Simulation summary

r²SCAN predicts that cubic indium nitride has a calculated band gap of 0.0 eV. As measured, it has a band gap of 0.61 eV (zincblende, direct).
r²SCAN predicts that SrPd2In (#51) (-1% equibiaxial strain in (001)) has a unit cell dimension a of 5.603 angstrom, a cell parameter along the b axis of 4.424 angstrom, a cell length c of 7.277 angstrom, a mass per unit volume of 7.647 g/cm^3, an average nearest-neighbor distance ⟨dNN⟩ of 2.790 angstrom and a shortest center-to-vertex distance in the Pd coordination polyhedron of 2.681 angstrom.
PBEsol predicts that ordered Mg0.6Hg0.4Se0.2Te0.8 (#160) (+1% equibiaxial strain in (0001)) has a V/N of 33 Å³ per atom.
PET-OMat-S (machine-learned potential) predicts that Ti4RuAl5 (#123) has a wavenumber of the lowest-lying optical phonon at the Brillouin zone centre (negative if imaginary) of 78.22 cm⁻¹.
evGW@r2SCAN gives BaGe3O4 (#190) (+2.4% equibiaxial strain in (10-10)) a calculated band gap of 3.9 eV.
PBEsol gives ordered NiGe0.5Si0.5 (#129) a DOS near EF (about ±0.2 eV) of 0.299 states/eV per atom.
PBEsol predicts that C3Ge3Si2 (#160) has a formation energy of 1.0 eV atom⁻¹.
PET-OMat-S (machine-learned potential) predicts that CoPtNi2Si4 (#107) has a polycrystalline shear modulus in the Voigt-Reuss-Hill approximation of 51.45 GPa, a modulus of elasticity (Hill average) of 138.9 GPa, a c11 of 254.2 GPa, a c12 of 137.1 GPa, a c13 of 103.3 GPa and a c33 of 207.6 GPa.
PBEsol gives triclinic tungsten trioxide (#2) a V/N of 14 Å³ per atom. Experimentally, WO3 (P-1) has a volume of 13.19 Å³/atom (diffraction).
PET-OMAD-S (machine-learned potential) gives Hf3Ga2 (P4/mbm) (+3% biaxial strain in the (001) plane) a total energy per atom referenced to zero strain of 12.44 meV atom⁻¹ and a ⟨σ∥⟩ (tension positive) of 2.223 GPa.
HSE06+D3(BJ) predicts that Li2TeCl6 (#162) (P-31m ordering, 33% unlike pairs) (remark: doubtful: it includes the strain energy of another functional's geometry) has a relative energy taking the P-31m atomic ordering with 67% unlike-species pairs as zero of 433.6 meV atom⁻¹.
PET-OMat-S (machine-learned potential) predicts that Rb2UBr6 (#225) (+1.5% equibiaxial strain in (001)) has a V/N of 40 Å³ per atom.
EAM (force field) gives Ti4Fe (#87) (remark: without LO-TO splitting) an ω_max(Γ) of 301 cm⁻¹.
r²SCAN predicts that CuAl2NSe2 (#119) has a mass per unit volume of 4.701 g/cm^3, an average nearest-neighbor distance ⟨dNN⟩ of 2.183 angstrom, a unit cell dimension a of 3.595 angstrom, a cell length c of 15.82 angstrom and a ⟨dNN⟩ (N site, 4-fold coordination) of 2.003 angstrom.
r²SCAN gives SrTiV2O8 (#164) a CBM effective mass of 1.09 m0.
PET-MAD-S 1.6 (machine-learned potential) predicts that Ag2As2S7 (#12) has a wavenumber of the lowest-lying optical phonon at the Brillouin zone centre (negative if imaginary) of -271.3 cm⁻¹.
HSE06+BSE gives CS2 (P42/mnm) (at 1.5 GPa) an electron–hole binding energy of the lowest direct excitonic state of 1.503 eV and an EX (lowest bright state) of 2.073 eV.
r²SCAN predicts that zinc diphosphide (#160) (-1% equibiaxial strain in (11-20)) has a V/N of 16 Å³ per atom. When unstrained ZnP2 (P41212) is measured, the volume is 19.99 Å³/atom (diffraction).
HSE06+D3(BJ) gives C10H8N2S (#2) (at 4.5 GPa) a wavenumber of the lowest-lying optical phonon at the Brillouin zone centre (negative if imaginary) of 82.28 cm⁻¹.
r2SCAN+rVV10 predicts that Sn5SiC4 (R3m) (at 2 GPa) has a relative change in volume ΔV/V0 of -2.357 %.
r²SCAN gives HfZrTi2Ni2Ru2 (P-4m2) a calculated band gap of 0.0 eV.
r²SCAN gives Y2O (I41/amd) a DOS near EF (about ±0.2 eV) of 0.604 states/eV per atom.
HSE06 gives MgZn2O3 (#156) (under uniaxial strain of -1.2% in the [11-20] direction) a calculated direct band gap of 2.783 eV. Experimentally, MgZn2O3 (alloy, P63mc) has a band gap of 3.99 eV (film, optical transmission).
r²SCAN gives InGaAl6As8 (Cm) a CBM effective mass of 0.18 m0.
SevenNet-0 (machine-learned potential) gives La2OSeF2 (#166) (at 16 GPa) a V/N of 16 Å³ per atom.
rigid-ion Morse (force field) gives SrCu2O2 (#141) (+1.5% equibiaxial strain in (110)) (remark: doubtful: it relaxed to a cell whose proportions differ from the given one's by over 8%) a total energy per atom referenced to zero strain of 2.417 meV atom⁻¹ and a ⟨σ∥⟩ (tension positive) of 1.860 GPa.
PBEsol gives WPd4 (#87) a mass per unit volume of 13.93 g/cm^3, an average nearest-neighbor distance ⟨dNN⟩ of 2.700 angstrom, a unit cell dimension a of 6.166 angstrom, a cell length c of 3.821 angstrom and a ⟨dNN⟩ (Pd site, 12-fold coordination) of 2.743 angstrom.
HSE06 gives Ca2ZnSO6 (#148) a V/N of 10 Å³ per atom.
BLYP predicts that HfZr2Ge2 (#156) has a DOS near EF (about ±0.2 eV) of 0.664 states/eV per atom.
HSE06 predicts that Ga2Sc3N5 (C2/m) has a calculated band gap of 2.2 eV.
r2SCAN+rVV10 gives ordered Pb2Bi2Se2.5Te2.5 (#6) a shortest center-to-vertex distance in the Bi coordination polyhedron of 2.858 angstrom and a largest Bi–ligand distance in the first coordination shell of 3.288 angstrom.
PBEsol predicts that Be2Zn3S3Te2 (#160) (sheared by +1.8% between the [0001] and [1-100] axes) has a calculated band gap of 0.6 eV.